First-principles data

* 2H-WSe2 (P6_3/mmc): LDA+SOC hole effective mass (harmonic mean over directions) 0.805 m_0, GH 42.85 GPa, Young's modulus E in the Hill approximation 101.8 GPa, c11 210.0 GPa, c12 39.74 GPa; vs experimental value: WSe2 (P63/mmc): Young's modulus 258.6 GPa (monolayer); WSe2 (monolayer, P63/mmc): hole mass 0.45 m_e (monolayer, temperature dependence of Shubnikov-de Haas oscillation amplitude)
* trigonal Se (P3_221): PBE+D3(BJ) hole effective mass (harmonic mean over directions) 0.226 m_0; vs experimental value: hole mass 1.4 m_e (trigonal, density-of-states)
* HgCdSnSe2S2 (C2): DFT (PBE) hole effective mass (harmonic mean over directions) 0.292 m_0
* CsCu2Cl3 (Cmcm), +3% biaxial strain in the (001) plane: DFT (r2SCAN) (remark: doubtful) hole effective mass (harmonic mean over directions) 4.487 m_0
* In4Ga4SSe7 (Pm), +2.4% strain along [010], no Poisson relaxation: PBE+D3(BJ) (remark: doubtful: the gap is so narrow that the bands may be inverted) hole effective mass (harmonic mean over directions) 0.121 m_0
* Ge2SSe (Pmn2_1), (010) plane strained biaxially by +2.4%: DFT (LDA) (remark: doubtful) hole effective mass (harmonic mean over directions) 1.247 m_0
* Li2SiO3 (Cmc2_1), (001) plane strained biaxially by -3.6%: DFT (r2SCAN) hole effective mass (harmonic mean over directions) 2.928 m_0, strain energy 15.95 meV per atom, avg. in-plane stress (+ = tension) -7.122 GPa
* SiGe (Pmm2), +3% equibiaxial strain in (001), other strain components zero: DFT (LDA) (remark: doubtful: the gap is so narrow that the bands may be inverted) hole effective mass (harmonic mean over directions) 0.162 m_0